Calculations on W3MoS8 (tungsten molybdenum sulfide) [P-6m2] (biaxial ε∥ = -1.5%, (0001) plane) with PBE+D3(BJ) yield a calculated minimum direct band gap of 1.679 eV. Measurements on Mo0.25W0.75S2 (alloy, P63/mmc) find an optical gap of 1.9 eV (1 layer, reflectance contrast at room temperature). Calculations on In2GaAl3N6 [Cm] (+3% shear strain between [100] and [010]) with HSE06@PBE yield a calculated minimum direct band gap of 2.800 eV. Calculations on GaB2N3 [Imm2] with GW (G0W0 from PBEsol) yield a calculated minimum direct band gap of 4.572 eV. With GGA-PBEsol, we obtain for W3MoSe8 (tungsten molybdenum selenide) [Pmm2] (at 3 GPa) a calculated minimum direct band gap of 0.893 eV. With GGA-PBEsol, we obtain for Zn3S2Se [P3m1] a calculated minimum direct band gap of 1.386 eV. With HSEsol, we obtain for Y2HfSiO7 [Cm] a calculated minimum direct band gap of 6.256 eV. Calculations on YScGa2N4 (yttrium scandium gallium nitride) [R-3m] with r2SCAN meta-GGA yield a calculated minimum direct band gap of 1.506 eV. Calculations on zinc-blende CdTe [F-43m] with GGA-PBE yield a calculated minimum direct band gap of 0.747 eV. As measured, it has a band gap of 1.56 eV (0 K).